Q: What does PBEsol give for BiRh2Te3 in Pc?
A: The volume is 22.5 A^3/atom.

Q: What does r2SCAN give for hexagonal GaOs3Sc2 in P63/mmc, no. 194?
A: The volume is 16.5 A^3/atom.

Task: estimate the r2SCAN result for Gd3Ni2B2N3 in I4/mmm.
Answer: volume 12.4 A^3/atom

Q: What does r2SCAN give for NaBa2AlO4 in Cmc21?
A: The volume is 16.8 A^3/atom.

Q: What does r2SCAN+rVV10 give for NaY2TiO5Cl in P4/nmm?
A: The volume is 13.9 A^3/atom.

Task: estimate the r2SCAN result for monoclinic N3ZnZr6 in P21/m, no. 11.
Answer: volume 16.0 A^3/atom

Q: What does r2SCAN give for MgTi3C2N2 in P-3m1?
A: The volume is 9.9 A^3/atom.

Q: What does r2SCAN give for orthorhombic BMg2O5Sc in Pbam, no. 55?
A: The volume is 10.0 A^3/atom.

Q: What does r2SCAN+rVV10 give for triclinic CsGe2PdRb in P-1, no. 2?
A: The volume is 31.2 A^3/atom.

Task: estimate the r2SCAN result for tetragonal AlAsCu2P8Si3Zn in P-4, no. 81.
Answer: volume 18.6 A^3/atom

Task: estimate the r2SCAN result for BaGeP2 in P41212.
Answer: volume 26.1 A^3/atom

Q: What does PBE0 give for chalcopyrite AgGaS2 in I-42d?
A: The volume is 21.7 A^3/atom.
In the lab, AgGaS2 (I-42d) shows a volume of 21.30 Å³/atom (diffraction).

Q: What does r2SCAN give for trigonal B6H4N4Sc9 in P3m1, no. 156?
A: The volume is 10.2 A^3/atom.

Task: estimate the r2SCAN+rVV10 result for rhombohedral Ga2GeSiTe2 in R3m, no. 160.
Answer: volume 27.1 A^3/atom

Task: estimate the r2SCAN result for LaCo4B in P6/mmm.
Answer: volume 13.0 A^3/atom

Task: estimate the r2SCANh result for BaMnO2 in P3121.
Answer: volume 17.2 A^3/atom